DFT results

[PBEsol+D3(BJ)] Al2SeSCl2 (Pm), [010] axis strained uniaxially by +2.4%: volume = 23.5 A^3/atom
[PET-OMat-S (machine-learned potential)] CdK2GeSe3S (P2): volume = 28.3 A^3/atom
[vdW-DF2] Sn3GeO8 (C222): volume = 14.6 A^3/atom
[PBEsol+D3(BJ)] C5H3I2N (Fmm2), 3 GPa: volume = 12.8 A^3/atom; vs experiment: C5H3I2N (Fmm2) at ambient pressure: volume = 16.30 Å³/atom (148 K, diffraction)